Ba2Ni2ClF7 (P21/m): theory against experiment

### Volume
| source | value | notes |
|---|---|---|
| r2SCAN+U | 15.51 Å³/atom | calculated |
| experiment | 15.37 Å³/atom | diffraction |